## cadmium indium selenide (CdIn$_2$Se$_4$) [C2]
PBEsol results
calculated bandgap energy: 0.85 eV
measured: CdIn2Se4 (phase not stated): band gap = 1.51 eV (indirect)

## Ge$_4$SSe$_2$Te [Pm]
LDA results
calculated bandgap energy: 0.62 eV

## CdO$_3$Ta [Pm$\bar{3}$m], using the HgTaO$_3$ cell parameters
SCAN results
calculated bandgap energy: 0.00 eV

## ordered Sc$_{0.5}$Al$_{0.5}$N [P3m1], at 9 GPa
HSE06 results
calculated bandgap energy: 4.59 eV

## MgCd2ZnO4 [P3m1]
HSE06 results
calculated bandgap energy: 1.80 eV

## CuIn$_2$LiSe$_4$ [I$\bar{4}$], (001)-plane biaxial strain: -3.6%, cell clamped out of plane
HSE06 results
calculated bandgap energy: 1.51 eV
measured: unstrained CuIn2LiSe4 (alloy, I-42d): band gap = 1.5 eV

## Al2SiO5 [Pnnm], +4.5% uniaxial strain along [001]
HSE06@PBE results
calculated bandgap energy: 6.52 eV
measured: unstrained Al2SiO5 (andalusite, Pnnm): band gap = 9.2 eV (300 K, normal-incidence specular reflectance)

## ordered SnS$_{1.25}$Se$_{0.75}$ [P3m1], +1% (0001) biaxial strain
HSE03 results
calculated bandgap energy: 0.84 eV
measured: unstrained SnS1.25Se0.75 (alloy, P-3m1): optical gap = 1.71 eV (300 K, piezoreflectance)

## InO$_3$Sc [C2/m], at 2.5 GPa
HSEsol results
calculated bandgap energy: 4.57 eV

## AlInO$_3$ [Pm$\bar{3}$m]
HSEsol results
calculated bandgap energy: 0.00 eV

## ordered AlSb$_{0.25}$As$_{0.75}$ [Amm2]
LDA results
calculated bandgap energy: 0.74 eV

## CoMoRe$_6$ [P$\bar{6}$m2], +2% (11$\bar{2}$0) biaxial strain
PBEsol results
calculated bandgap energy: 0.00 eV

## Si4C3Ge [P3m1], at 4.5 GPa
rSCAN results
calculated bandgap energy: 0.00 eV

## Ruddlesden-Popper Ba$_2$O$_4$Zr
PBE results
calculated bandgap energy: 3.12 eV

## AlGa$_2$P$_3$ [P3m1], -1% (11$\bar{2}$0) biaxial strain
PBE0@PBE results
calculated bandgap energy: 2.82 eV

## Cd2InAsO2 [I4/mmm]
PBE results
calculated bandgap energy: 0.00 eV

## O$_6$Sr$_2$VZr [P4/mmm], +3% (001) biaxial strain
WC results
calculated bandgap energy: 0.00 eV

## KLiBi2O6 [R32]
mBJ results
calculated bandgap energy: 0.68 eV

## CdP$_2$Zn$_2$ [P$\bar{4}$2m]
PBE results
calculated bandgap energy: 0.00 eV

## BiNa$_2$O$_6$Sb [R3], +1% (0001) biaxial strain
PBE0@PBE results
calculated bandgap energy: 3.73 eV

## BiH$_4$Li$_4$ [I4/m]
PBEsol results
calculated bandgap energy: 0.00 eV

## ordered Hf$_{0.75}$Zr$_{0.25}$O$_2$ [P$\bar{4}$m2], +1% (100) biaxial strain
HSE06@PBE results
calculated bandgap energy: 6.41 eV

## AuCo$_3$ [Pm$\bar{3}$m], under uniaxial strain of +3% in the [111] direction
PBE results
calculated bandgap energy: 0.00 eV

## Cd4Al6O12S [I-43m], -3% uniaxial strain along [111]
PBE results
calculated bandgap energy: 2.74 eV

## Cd$_2$MgSeTe$_2$ [Cm], uniaxially strained by +3% along [010], zero transverse strain
PBE results
calculated bandgap energy: 0.78 eV

## Ge2SSe [Amm2]
PBE0 results
calculated bandgap energy: 1.53 eV
measured: Ge2SSe (alloy, Pnma): band gap = 1.28 eV (optical absorption)

## monoclinic In2GaAlSe6 [Cm, monoclinic]
HSE06@PBE results
calculated bandgap energy: 1.04 eV

## As$_2$Ge$_2$Te$_5$ [P$\bar{3}$m1], under uniaxial strain of +1% in the [11$\bar{2}$0] direction
HSE06@PBE results
remark: doubtful: the step to a band edge, which was taken from another method's bands, may not hold here
calculated bandgap energy: 0.47 eV

## alpha-elemental gallium, under uniaxial strain of -2.4% in the [010] direction
r2SCAN results
calculated bandgap energy: 0.00 eV
measured: unstrained Ga (Cmce): band gap = 0 eV (a metal, no gap)

## W2Te3S, sheet
rVV10 results
calculated bandgap energy: 1.25 eV

## GaAl3As4 [Amm2], +2.4% biaxial strain in the (100) plane, other dimensions held
GW (G0W0 from PBE) results
calculated bandgap energy: 1.61 eV
measured: unstrained Ga0.25Al0.75As (alloy, F-43m): band gap = 2.0 eV (300 K, indirect, Schottky barrier photoresponse)

## Mg$_3$S$_2$Te [P3m1]
HSE06 results
calculated bandgap energy: 2.11 eV